r2SCAN+rVV10 predicts that an iron-for-gallium substitution in GaAs (space group P3m1, trigonal) (sublattice concentration 1/18) has a M_tot per cell of 4.994 μ_B and a largest local spin magnetic moment μ_spin of 3.516 μ_B.

WC gives the (001) facet of NaCl-type SnAs (8.6 Å slab) a calculated bandgap energy of 0.00 eV.

DFT-PBE gives the (111) facet of bcc Fe (7.3 Å slab) a net magnetization of 2.52 μB per atom.

DFT-PBEsol gives a phosphorus-for-silicon substitution (site 3 of 3) in ordered Ge0.25Si0.75 (space group Pmma, orthorhombic) (sublattice concentration 1/24) a calculated HOMO-LUMO gap of 0.000 eV.

HSEsol predicts that the (0001) facet of 4H-C (H-capped slab of thickness 4.1 Å) has an ionization potential of 4.73 eV.

DFT-PBE gives the (110) surface of Co (space group Fm-3m) (8.7 Å film) a net magnetization of 1.73 μB per atom.

DFT-r2SCAN gives marcasite FeTe2 a calculated bandgap energy of 0.39 eV. When it is measured, the band gap is 0.35 eV (electrical transport).

PBE+D4 predicts that the (10-10) facet of NiAs-type MgTe (space group P63/mmc, hexagonal) (7.2 Å slab) has a calculated bandgap energy of 1.53 eV. In the lab, bulk MgTe (F-43m) shows a band gap of 3.6 eV.